Computed values

Q: What does rVV10 give for triclinic C4H12F4O2Se2Sn2 [P-1] (at 0.5 GPa)?
A: The volume is 12 Å³ per atom.

In the lab, Sn (I41/amd) shows a volume of 27.05 Å³/atom (diffraction).
Task: estimate the r2SCAN result for Sn [C2/m].
Answer: volume 38 Å³ per atom

In the lab, unstrained BiFeO3 (R3c) shows a volume of 12.48 Å³/atom (diffraction).
Q: What does HSE06 give for rhombohedral BiFeO3 [R3c] (-2% biaxial strain in the (11-20) plane)?
A: The volume is 12 Å³ per atom.

Q: What does PBEsol give for BaSrSnBiO6 [F-43m]?
A: The volume is 15 Å³ per atom.